Computed values

formula & space group & system & theory & remark & result & observed \\
\hline
Ta5WMo6 & Immm & - & HSEsol & - & cell volume per atom 16.0 Å3/atom & - \\
BaLuTe2H & P4/mmm & - & WC & - & calculated direct band gap 0.832 eV & - \\
VCu & P4/mmm & - & DFT-PBEsol & - & lattice parameter along the a axis 2.450 Å; unit cell dimension c 4.012 Å; crystallographic density Dx 7.891 g/cm3; ⟨dNN⟩ 2.450 Å & - \\
BeZnSe2 & Cm & -0.8% uniaxial strain along [010] & DFT-r2SCAN & - & electron effective mass 0.19 m₀ & - \\
Y2Ni2Zn & Immm & +2.25% shear strain between [100] and [010] & PET-OMat-S (machine-learned potential) & - & strain energy 1.483 meV per atom; shear stress 1.156 GPa & - \\
RbLiIrCl6 & P312 & - & DFT-PBEsol & - & cell volume per atom 27.6 Å3/atom & - \\
Ta2Nb2SiP7 & P1 & - & DFT-PBEsol & - & calculated electronic band gap 0.00 eV & - \\
W2TiVO8 & Cmmm & - & HISS & not the ground state & cell volume per atom 10.5 Å3/atom & - \\
Ge2Sn2TeSSe2 & Cm & at 2 GPa & DFT-HSE06 & - & calculated direct band gap 0.720 eV & - \\
TaPt2Ni & I4/mmm & - & DFT-r2SCAN & - & longitudinal acoustic velocity (polycrystalline average) 4.921 km s⁻¹; vt (polycrystal) 2.592 km s⁻¹; elastic-constant Debye temperature TD 354.0 K & - \\
C22H14N2O2S & C2/c & +1.6% biaxial strain in the (100) plane, other dimensions held & SCC-DFTB+LJ (tight binding) & doubtful & electron effective mass 9.30 m₀ & - \\
Ta2MnSe4 & C2/m & spins parallel & DFT-HSE06 & - & calculated electronic band gap 0.00 eV & - \\
Ir3RuS8 & R-3 & - & DFT-PBEsol & - & E_form -0.49 eV per atom & - \\
Ta2AlC MAX phase & - & - & WC & - & DOS near EF (about ±0.2 eV) 0.345 states/eV per atom & - \\
C10H20MgO12 & P-1 & at 0.5 GPa & rVV10 & doubtful & harmonic average of the effective mass of holes over crystal directions 4.107 m₀ & - \\
CdS & Cmcm & - & vdW-DF-C09 & - & cell volume per atom 21.0 Å3/atom & CdS (F-43m): volume 24.81 Å³/atom (diffraction) \\
Mg2PtPd3 & Cmmm & +1.5% biaxial strain in the (001) plane & DFT-r2SCAN & - & lattice parameter along the a axis 4.076 Å; b-axis lattice constant 12.40 Å; unit cell dimension c 3.687 Å; crystallographic density Dx 10.04 g/cm3; ⟨dNN⟩ 2.713 Å; minimum first-shell distance around Pd 2.676 Å & - \\
Sc4BSb2 & I4/mmm & - & DFT-r2SCAN & - & E_form -0.89 eV per atom & - \\
Mg4Pt2PdIn & R-3m & - & DFT-r2SCAN & - & E_form -0.67 eV per atom & - \\
BaCuPSe4 & I-4 & - & DFT-PBEsol & - & harmonic average of the effective mass of holes over crystal directions 0.642 m₀; VRH shear modulus G 10.50 GPa; Hill Young's modulus EH 28.21 GPa; elastic stiffness c11 55.32 GPa; elastic stiffness c12 21.63 GPa & - \\
MgZrPd2 & P63/mmc & - & DFT-HSE06 & - & cell volume per atom 17.8 Å3/atom & - \\
Cu2Sb-type MnAlGe & P4/nmm & -1% uniaxial strain along [100] & rev-vdW-DF2+SOC & - & DOS near EF (about ±0.2 eV) 0.553 states/eV per atom; maximum spin magnetic moment on a single atom 1.750 μB; maximum magnitude of the site-projected orbital moment 0.021 μB & unstrained MnAlGe (P4/nmm): ordered moment 1.4 μB (powder, for Mn, neutron diffraction) \\
Ta4Al3 & I4/mmm & - & PET-OMAD-S (machine-learned potential) & - & B0 149 GPa & - \\
In2Ge3S3Te3 & R3m & - & DFT-HSE06 & - & calculated electronic band gap 0.00 eV & - \\
SnSiO4 & P312 & - & PBEsol0 & - & calculated direct band gap 4.504 eV & - \\
CaB2O3F2 & P31m & - & WC & - & cell volume per atom 9.2 Å3/atom & - \\
CaPd4O8 & R-3m & - & DFT (LDA) & - & DOS near EF (about ±0.4 eV) 0.754 states/eV per atom & - \\
SbS2 & C2/m & started as C2 & r2SCAN+D3(BJ) & - & E − E(C2/m) 0.76 meV per atom & - \\
SrAg2S2 & C2/c & - & DFT-HSE06 & - & average distance from the S site to the atoms in its nearest-neighbour shell 2.563 Å & - \\
Zr6Ge2N & P-31m & -1% biaxial strain in the (11-20) plane & MS-B86bl & - & DOS near EF (about ±0.2 eV) 0.728 states/eV per atom & - \\
Hg2ZnTe3 & P-3m1 & - & BEEF-vdW & - & DOS near EF (about ±0.2 eV) 0.606 states/eV per atom & - \\
NbW3S4Se4 & Imm2 & +3% uniaxial strain along [001] & r2SCAN+rVV10+SOC & - & DOS near EF (about ±0.4 eV) 0.290 states/eV per atom & - \\